Calculated properties

cadmium mercury zinc sulfide (CdHgZn₂S₄) (R3m, rhombohedral), uniaxial strain ∥ [11-20]: -3%
functional: r²SCAN
average volume per atom: 22.2 Å3/atom

hcp cadmium metal, uniaxial strain ∥ [11-20]: -1.5%
functional: HSE
average volume per atom: 21.9 Å3/atom
lab value: unstrained Cd (P63/mmc): volume 21.59 Å³/atom (diffraction)

Fr2TiCl6 (Fm-3m)
functional: optB86b-vdW
average volume per atom: 30.3 Å3/atom

Mg₂GeO₄ (magnesium orthogermanate) (Imma, orthorhombic), uniaxial strain ∥ [001]: +1%
functional: HSE
cell length a: 5.804 Å
b-axis length: 11.73 Å
cell length c: 8.474 Å
crystal density: 4.266 g cm⁻³
average nearest-neighbor distance ⟨d_NN⟩: 1.861 Å
minimum distance from Mg to its nearest neighbors: 2.035 Å
lab value: unstrained Mg2GeO4 (olivine, Pnma): density 4.029 g/cm³ (single crystal, 298 K)

BaCu₂Sn intermetallic (R-3m, rhombohedral)
functional: r²SCAN
crystal density: 6.402 g cm⁻³
average nearest-neighbor distance ⟨d_NN⟩: 2.764 Å
cell length a: 4.504 Å
cell length c: 16.97 Å
mean Cu-site bond distance (CN = 10): 2.991 Å

ZnRh₂Pt intermetallic (I4/mmm, tetragonal)
functional: GGA-PBEsol
formation energy: -0.20 eV atom⁻¹

ordered Hg₀.₅Zn₀.₅Se (Pmn2₁, orthorhombic)
functional: mBJ
remark: doubtful
directional harmonic mean hole mass ⟨1/m_h*⟩⁻¹: 0.333 m_e

NaMoTl2F6 (Fm-3m), +2% biaxial strain in the (111) plane, other dimensions held
functional: PET-OMat-S (machine-learned potential)
elastic strain energy: 3.524 meV atom⁻¹
mean in-plane normal stress in the tension-positive convention: 1.554 GPa

Ni₃Se₅O (R3, rhombohedral)
functional: HSE
calculated E_g: 0.00 eV

platinum aluminum germanide (Pt₂AlGe) (Pmc2₁, orthorhombic)
functional: rMS-RPBEl
average volume per atom: 15.9 Å3/atom

PbAlBHfSe₆ (R3, rhombohedral)
functional: SCAN+rVV10
average electron effective mass: 0.35 m_e

Pb₂Sb₂O₇ (Naples yellow) (Imma, orthorhombic)
functional: GGA-PBEsol
lowest optical phonon frequency at Γ (imaginary shown as negative): -35.34 1/cm
direction-averaged optical dielectric constant: 5.740
isotropically averaged refractive index n(λ → ∞): 2.396

ZnIn3PTeSe3 (P1)
functional: HSE
calculated E_g: 1.64 eV

potassium rubidium thallium oxide (KRbTl₂O₂) (Cm, monoclinic)
functional: r²SCAN
lowest optical phonon frequency at Γ (imaginary shown as negative): 51.18 1/cm
direction-averaged optical dielectric constant: 4.541
isotropically averaged refractive index n(λ → ∞): 2.131

Fe5NiGa2 (I4/mmm), -2% biaxial strain in the (100) plane
functional: r²SCAN
total magnetic moment per atom: 1.56 μ_B/atom

Sn2GePb9 (P3m1)
functional: HSE
N(E) within ~0.4 eV of E_F: 0.257 states/eV per atom
G_H: 13.71 GPa
E_VRH: 36.10 GPa
C11: 51.50 GPa
C12: 22.66 GPa
C13: 22.42 GPa